ScAlN2 in C2/m, -1% uniaxial strain along [100] / TM / calculated smallest direct gap: 1.811 eV
alpha-strontium metasilicate in C2/c, (001) biaxial strain, ε = +2.4% / OFR2 / calculated smallest direct gap: 4.638 eV
Rb3AuI4 in Cmmm / SOGGA11-X / calculated smallest direct gap: 5.024 eV
BiTeF in P63mc, (0001) biaxial strain, ε = +2% / PBE0-1/3+SOC / calculated smallest direct gap: 2.211 eV / energy relative to the unstrained cell: 5.475 meV/atom / mean in-plane stress, positive in tension: 1.495 GPa
silver zinc aluminum sulfide AgZnAlS3 in Cm / HSE06 / calculated smallest direct gap: 2.539 eV
Mg2NF in I41/amd, (110) in-plane biaxial strain of +2%, no out-of-plane cell relaxation / WC / calculated smallest direct gap: 2.125 eV
Ba2OBrI in C2/m / HSE06 / calculated smallest direct gap: 4.694 eV
Cs3PS3 in R3m, -0.75% uniaxial strain along [1-100] / DD-RSH-CAM / calculated smallest direct gap: 4.431 eV
ordered Mg0.75Zn0.25O in P4/mmm / B1WC / calculated smallest direct gap: 5.117 eV
tetradymite-type Bi2Te2Se, shear strain of +1.8% between the [11-20] and [1-100] directions / HSE06+D3(BJ) / calculated smallest direct gap: 0.359 eV / energy relative to the unstrained cell: 1.081 meV/atom / shear stress: 0.626 GPa; vs experimental value: Bi2Te2Se (R-3m): band gap = 0.3 eV (n-type)
baddeleyite-type NbNO, (010) biaxial strain, ε = +1.5% / HSE06 / calculated smallest direct gap: 3.112 eV / energy relative to the unstrained cell: 7.057 meV/atom / mean in-plane stress, positive in tension: 6.982 GPa; vs experimental value: NbNO (P21/c): band gap = 2.1 eV (film)
half-Heusler VCoGe / HSE06 / calculated smallest direct gap: 2.084 eV
MgCd2HgSe4 in P3m1, on the lattice of MgCd2HgS4 / HSE06 / calculated smallest direct gap: 1.495 eV
Sr2Bi2O2S3 in C2/m / RS-DDH / calculated smallest direct gap: 2.298 eV
ZrMo2O8 in C2/c / HISS / calculated smallest direct gap: 5.141 eV
ilmenite CdSnO3 in R-3 / TM / calculated smallest direct gap: 1.411 eV; vs experimental value: band gap = 3.07 eV (ilmenite)
rubidium yttrium chloride Rb3YCl6 in R-3, lattice parameters set to Rb3YBr6 values / r2SCAN+rVV10 / calculated smallest direct gap: 5.556 eV
bismuth aluminum fluoride BiAlF6 in R-3, under 4 GPa pressure / HSE06 / calculated smallest direct gap: 7.063 eV
barium tantalum oxide Ba2Ta2O7 in Imma, shear strain of +3.6% between the [001] and [010] directions / GGA-PBEsol / calculated smallest direct gap: 3.153 eV
Ga3AlPAs3 in Pmm2, +3% biaxial strain in the (001) plane, other dimensions held / HSE06 / calculated smallest direct gap: 1.392 eV
K2CdSiSe4 in I-4 / r2SCAN+D3(BJ) / calculated smallest direct gap: 2.602 eV
Hg2CdSeTe2 in Cm, lattice parameters set to Hg2ZnSeTe2 values / r²SCAN (remark: doubtful: the gap is so narrow that the bands may be crossed or inverted) / calculated smallest direct gap: 0.040 eV
ordered CaS0.5Se0.5 in R-3m, (0001) biaxial strain, ε = -1.5% / r2SCANh / calculated smallest direct gap: 3.923 eV
ordered In0.6Ga0.4P0.8Sb0.2 in Cm, shear strain of +0.75% between the [100] and [010] directions / r²SCAN / calculated smallest direct gap: 0.828 eV